Simulation summary

| formula | space group | system | method | remark | result | experiment |
|---|---|---|---|---|---|---|
| CuIn2Sn | C2/m | - | DFT (PBE) | doubtful: it includes the strain energy of another functional's geometry | energy of formation 0.13 eV/atom | - |
| AlOCl (aluminum oxide chloride) | P2/c | constrained to the FeOCl lattice | rev-vdW-DF2 | - | mean distance to the nearest neighbour 2.038 Å; mean distance from the Al site to its 2 nearest neighbours 1.882 Å | - |
| Mg3SeTe2 | Immm | - | DFT (PBEsol) | doubtful | mean electron mass 0.23 m_e | - |
| As2LaRu2 | I4/mmm | - | PET-OMAD-S (machine-learned potential) | - | volume 18.3 Å³/atom | - |
| AgCu2In | Pm | - | r2SCAN meta-GGA | - | volume 15.5 Å³/atom | - |
| Ta3S5Te | - | sheet | DFT (PBE) | doubtful | density of states within about 0.2 eV of the Fermi level 0.327 states/eV per atom | - |
| O4SiZr | Pmmn | - | DFT-LDA | - | volume 9.8 Å³/atom | O4SiZr (I41/amd): volume 10.94 Å³/atom (diffraction) |
| KLaO6Zr2 | I-42m | - | DFT (PBE) | - | theoretical smallest direct gap 3.647 eV | - |
| Si7Sn | P-43m | - | PET-OMAD-S (machine-learned potential) | - | bulk modulus 80 GPa | - |
| AlAs3Ga2 | P3m1 | ε_biax = -2.4% in the (10-10) plane, all other strains zero | DFT (PBE) | - | energy relative to the unstrained cell 14.57 meV/atom; mean in-plane stress, positive in tension -4.261 GPa | - |
| Cs2F6PbSn | P4/mmm | - | SevenNet-0 (machine-learned potential) | - | elastic constant C44 11.22 GPa; Poisson's ratio (Hill average) 0.329; longitudinal speed of sound in a polycrystal 3.500 km/s; transverse speed of sound in a polycrystal 1.766 km/s; elastic Debye temperature 207.7 K | - |
| TaNbO5 | P21/m | - | DFT (PBEsol) | - | theoretical smallest direct gap 2.720 eV | - |
| Co9PdPt2 | P4/mmm | - | DFT (PBE) | - | density 11.66 g/cm³; mean distance to the nearest neighbour 2.580 Å; lattice constant a 3.654 Å; lattice constant c 10.95 Å; mean distance from the Co site to its 12 nearest neighbours 2.583 Å | - |
| B4FeMnMo4 | P4/m | - | DFT (PBE) | - | net moment 0.41 μB/atom | - |
| BrCuHgS | Pmma | ε_biax = +3% in the (100) plane, all other strains zero | DFT (PBE) | - | mean distance to the nearest neighbour 2.442 Å; shortest distance from Cu to its first shell of neighbours 2.333 Å; longest distance from Cu to its first shell of neighbours 2.759 Å | - |
| CdO2Sn | I4mm | - | DFT (PBE) | - | energy of formation -1.18 eV/atom | - |
| NaS (disodium disulfide) | Pm-3m | - | DFT (PBE) | - | density of states within about 0.2 eV of the Fermi level 0.934 states/eV per atom; mean Fermi velocity 4.786 10⁵ m/s; energy relative to the P-62m structure 374.6 meV/atom | - |
| GaAlN2 | P3m1 | - | DFT (PBEsol) | - | volume 10.9 Å³/atom | - |
| Co2Fe3Ni | P4/mmm | - | r2SCAN meta-GGA | doubtful: the average over energy may be far from the value at the Fermi level itself, and can even change the other way | density of states within about 0.2 eV of the Fermi level 0.776 states/eV per atom; spin polarisation near the Fermi level -66.38 % | - |
| HfZrO4 | P21/c | - | DFT (PBEsol) | - | theoretical band gap 3.64 eV | - |
| Nb2O6Rb | Fd-3m | - | PET-OMat-S (machine-learned potential) | - | longitudinal speed of sound in a polycrystal 6.375 km/s; transverse speed of sound in a polycrystal 3.733 km/s; elastic Debye temperature 480.2 K | - |
| PSbScTa | P-6m2 | uniaxial strain ε = +1.2% along [0001] | PET-MAD-S 1.6 (machine-learned potential) | - | volume 20.1 Å³/atom | - |
| C7GeSi8 | Pm | - | r2SCAN meta-GGA | - | density of states within about 0.4 eV of the Fermi level 0.070 states/eV per atom | - |
| Al3PSb2 | Imm2 | - | r2SCAN+D3(BJ) | - | bulk modulus 67 GPa | - |
| GaGe2SbTe5 | P3m1 | +0.75% isotropic strain within the (0001) plane | rev-vdW-DF2 | - | volume 28.5 Å³/atom | - |
| C (carbon) | Fd-3m | ε_biax = -3% in the (001) plane, all other strains zero | r2SCAN meta-GGA | - | hole mass (harmonic mean over directions) 0.305 m_e | unstrained C (diamond, Fd-3m): hole mass 1.1 m_e (300 K) |
| Hf2NiRuSi2 | R-3m | at p = 1.5 GPa | DFT (PBE) | - | theoretical band gap 0.00 eV | - |
| Mg4SeTe3 | R3m | - | PET-OMAD-S (machine-learned potential) | - | volume 31.4 Å³/atom | - |
| GeO2Zn | Pmn21 | - | MACE-MPA-0 (machine-learned potential) | - | energy of formation -1.28 eV/atom | - |
| InVO4 (indium orthovanadate) | Cmmm | - | DFT (PBE) | - | density 5.454 g/cm³; mean distance to the nearest neighbour 1.925 Å; lattice constant a 6.663 Å; lattice constant b 6.935 Å; lattice constant c 3.028 Å; mean distance from the In site to its 6 nearest neighbours 2.163 Å | InVO4 (phase not stated): density 4.61 g/cm³ (crystalline phase) |
| Pd2Si (dipalladium silicide) | P63/mmc | - | DFT (PBEsol) | - | density of states within about 0.2 eV of the Fermi level 0.459 states/eV per atom | - |
| ZrMoS4 | P-6m2 | -0.8% uniaxial strain along [0001] | PBE+D3(BJ) | - | lattice constant a 3.337 Å; lattice constant c 11.92 Å; density 4.554 g/cm³; mean distance to the nearest neighbour 2.483 Å; shortest distance from Zr to its first shell of neighbours 2.523 Å; longest distance from Zr to its first shell of neighbours 2.523 Å | - |